V₂AuAl₄ in #63 / DFT (PBE) / volume: 15.3 Å3/atom
Y₄Fe₉Ge₂Si₃ in #166 / DFT (PBE) / volume: 15.1 Å3/atom
Ag₃BO₃ (silver(I) orthoborate) in #167, +0.75% isotropic strain within the (0001) plane / PET-OMAD-S (machine-learned potential) (remark: doubtful: it relaxed to a cell whose proportions differ from the given one's by over 8%) / volume: 13.1 Å3/atom [experimental value: unstrained Ag3BO3 (R-3c): volume 13.59 Å³/atom (diffraction)]
HfTi₂Ni₂Si₃ in #6, +2% isotropic strain within the (001) plane / PET-OMat-S (machine-learned potential) / volume: 14.9 Å3/atom
MoMn3O8 in P2/m, -1% biaxial strain in the (001) plane / SevenNet-l3i5 (machine-learned potential) / volume: 10.6 Å3/atom
SnGe7Si2 in R3m, +1% biaxial strain in the (0001) plane / DFT (PBE) / volume: 24.6 Å3/atom
SrBiO₂Br in #63 / DFT (PBEsol) / volume: 20.6 Å3/atom [experimental value: volume 20.88 Å³/atom (diffraction)]
chalcopyrite magnesium silicon nitride, external pressure of 2.5 GPa / SevenNet-l3i5 (machine-learned potential) / volume: 10.7 Å3/atom
HfTiSi4 in Amm2, +3% biaxial strain in the (001) plane / PW91 / volume: 16.1 Å3/atom
Li₂LaCd in #225 / DFT (PBE) / volume: 23.4 Å3/atom
CdSiNSb in P3m1, +0.75% uniaxial strain along [1-100] / MACE-MPA-0 (machine-learned potential) / volume: 21.7 Å3/atom
Ti₄CdAlC₂ in #187, +1.6% isotropic strain within the (10-10) plane / PET-OMAD-S (machine-learned potential) / volume: 14.4 Å3/atom
PbSrSn₂O₆ in #187, external pressure of 1.5 GPa / r2SCAN meta-GGA / volume: 14.9 Å3/atom
Y₃Sc₂InN₆ in #8 / DFT (PBEsol) / volume: 13.0 Å3/atom
PbBi₂ZrO₆ in #25 / DFT (PBEsol) / volume: 17.2 Å3/atom
Hf₃NbTi₂N₆ in #12 / optB88-vdW / volume: 10.8 Å3/atom